First-principles data

Measurements on HfO2 (P21/c) find a smallest direct gap of 5.61 eV (monoclinic, powder, 300 K, diffuse reflectance). HSE06 hybrid DFT gives monoclinic HfO2 (P21/c) a calculated smallest direct gap of 5.665 eV. HSE06+D3(BJ) predicts that hexagonal Gd2O3 (P-3m1) has a largest spin moment on one atom of 6.844 μB. DFT (PBEsol) gives ordered Zr0.5Ti0.5N(11-20) (No. 187) (thickness t = 7.6 Å) a surface energy of 2.79 J/m². PBE+D3(BJ) predicts that a 2D sheet of InOCl (No. 59) (1L) has a cleavage energy of 0.21 J/m². r2SCAN meta-GGA gives the (11-20) surface of CaAgAs (P63/mmc) (6.6 Å film) a calculated smallest direct gap of 0.347 eV. DFT (PBE) predicts that a neutral Se vacancy in wurtzite ZnSe (P63mc) (36-atom cell, Se-rich) (remark: doubtful) has a formation energy of 3.41 eV. WC predicts that BaAgBi (No. 194) has a calculated gap between filled and empty levels of 0.000 eV. DFT-LDA gives Ge3C (No. 187) a density of states within about 0.2 eV of the Fermi level of 0.244 states/eV per atom. DFT-LDA predicts that ordered Ta0.5Nb0.5As0.5P0.5 (No. 44) has a density of states within about 0.2 eV of the Fermi level of 0.162 states/eV per atom. When La (α, hexagonal, P63/mmc) is measured, the work function is 3.5 eV. AM05 gives dhcp La(0001) (thickness t = 21.2 Å) a work function of 2.31 eV. DFT (PBEsol) predicts that CdHgSnS4 (No. 82) has a lattice constant a of 5.572 Å and a lattice constant c of 11.17 Å. DFT (PBE) predicts that the (010) surface of NbTiO4 (Cmmm) (10.2 Å film) has a mean distance to the nearest neighbour of 1.946 Å, a distance between the film's outermost nuclei of 9.412 Å and a shortest distance between two atoms of 1.833 Å.